r²SCAN gives BeZn3SeTe3 in Amm2 a computed minimum direct band gap of 1.632 eV. PBEsol predicts that ZnY2O4 in Cmcm has an effective mass of electrons of 0.38 m₀. PBEsol gives BaMg in Imma a mean density of states in a window of roughly ±0.2 eV centred on EF of 1.077 states/eV per atom, an average vF of 3.597 10⁵ m/s, a directionally averaged bare plasma frequency of 3.357 eV and a (ρλ)_avg over directions of 17.73 10⁻¹⁶ Ω m². r²SCAN gives Ta2NbV3Mn6 in Cmmm (+3% isotropic strain within the (010) plane) a lowest zone-center optical phonon frequency (negative if imaginary) of 113.0 1/cm. HSE06 predicts that zinc telluride (ZnTe) (+1.6% strain applied along the [111] axis) has a computed minimum direct band gap of 2.148 eV. As measured, unstrained ZnTe (cubic, F-43m) has a band gap of 2.2 eV (298 K). MACE-MPA-0 (machine-learned potential) gives Sc2FeRuIn2 in Amm2 (+2.4% strain applied along the [100] axis) an atomic volume of 18.4 A^3/atom. PBEsol gives PbWO3 in Pm-3m a mean density of states in a window of roughly ±0.2 eV centred on EF of 0.403 states/eV per atom, a Voigt–Reuss–Hill shear modulus of 40.92 GPa, a VRH Young's modulus of 115.6 GPa, an elastic tensor component C11 of 358.2 GPa, an elastic tensor component C12 of 150.6 GPa and an elastic tensor component C44 of 19.37 GPa. AM05 gives CaYAu2Ga4 in Amm2 (remark: doubtful: it includes the strain energy of another functional's geometry) a heat of formation of -0.67 eV/atom. LDA (VWN) predicts that TaNb2 in Cmmm has a mean density of states in a window of roughly ±0.2 eV centred on EF of 1.490 states/eV per atom. r2SCAN+D3(BJ) gives Mg2Al2S3Te2 in P-3m1 (remark: without LO-TO splitting) a maximum zone-center phonon frequency (no LO-TO splitting) of 576 1/cm. LAK predicts that Ba2Pt3 in P-3m1 has a mean density of states in a window of roughly ±0.4 eV centred on EF of 0.640 states/eV per atom. PBE0 predicts that LiSbF6 in Fm-3m has a computed energy gap of 8.25 eV. LDA gives Pd7Te in Fm-3m (remark: doubtful: it includes the strain energy of another functional's geometry) a heat of formation of -0.09 eV/atom. r2SCAN+D3(BJ) predicts that Sn2PtS4Se2 in C2/m (+1% biaxial strain in the (100) plane, other dimensions held) (remark: without LO-TO splitting) has a maximum zone-center phonon frequency (no LO-TO splitting) of 323 1/cm. r²SCAN gives diindium pentatelluride (In2Te5) in I4/m (remark: doubtful: two programs disagree under PBEsol) a mean κ_lat (T = 300 K) of 2.210 W/m·K, a lattice contribution to the thermal conductivity normal to the c axis at 300 K of 1.881 W/m·K, a lattice thermal conductivity in the c direction at 300 K of 2.870 W/m·K and a directionally averaged lattice thermal conductivity at 300 K without isotope scattering of 2.233 W/m·K. Experimentally, In2Te5 (C2/c) has a thermal conductivity of 0.916 W/(m K) (in the basal plane, 300 K, less the electrons' part, PPMS two-probe thermal transport) and a thermal conductivity of 0.411 W/(m K) (along c, 300 K, less the electrons' part, PPMS two-probe thermal transport). mBEEF predicts that Ga2Al2N3As in Cmm2 has an atomic volume of 13.4 A^3/atom. PBEsol predicts that CsKSe6At2 in R3 (remark: doubtful) has a direction-averaged optical dielectric constant of 6.125 and a direction-averaged n(0) of 2.475. HSE12 predicts that Rb2LiGaF6 in Fm-3m has a computed minimum direct band gap of 9.530 eV. MACE-MPA-0 (machine-learned potential) gives LuCo4Au in F-43m (remark: without LO-TO splitting) a maximum zone-center phonon frequency (no LO-TO splitting) of 213 1/cm. HSE06 gives CsNaSe in P-6m2 an elastic Debye temperature θD of 158.1 K. r²SCAN predicts that AgZn2AlS4 in I-42m has an effective mass of electrons of 0.22 m₀. PBEsol gives lithium zinc nitride (LiZnN) in F-43m (-0.5% strain applied along the [111] axis) a lowest zone-center optical phonon frequency (negative if imaginary) of 339.6 1/cm, a mean κ_lat (T = 300 K) of 15.43 W/m·K, a lattice contribution to the thermal conductivity normal to the c axis at 300 K of 15.20 W/m·K, a lattice thermal conductivity in the c direction at 300 K of 15.89 W/m·K and a directionally averaged lattice thermal conductivity at 300 K without isotope scattering of 18.31 W/m·K. vdW-DF2 gives YSnSb2 in P4/mmm an atomic volume of 33.6 A^3/atom. HSE12 gives Ca3NF3 in Pm-3m a computed energy gap of 3.71 eV. r²SCAN gives LaPd4Zn in Cmmm (-4.5% biaxial strain in the (100) plane) a lowest zone-center optical phonon frequency (negative if imaginary) of 54.55 1/cm. PBEsol gives CaCuGeSi2 in I4mm an atomic volume of 17.3 A^3/atom. HSE06+D3(BJ) gives antimony monophosphide (SbP) in P-3m1 a mean density of states in a window of roughly ±0.4 eV centred on EF of 0.136 states/eV per atom. r²SCAN predicts that NdCuP2 in I-4m2 has a heat of formation of -0.96 eV/atom. r2SCAN+D3(BJ) predicts that HfRuI2Br4 in C2/m has a heat of formation of -1.20 eV/atom. GLLB-SC gives BeCdSeTe in Pmm2 (+1% strain applied along the [001] axis) a computed energy gap of 1.81 eV. HSE06 gives Ru2Rh in C2/c a heat of formation of 0.01 eV/atom. r2SCAN+D4 gives BeZn3Se4 in P-43m a static k value of 8.9.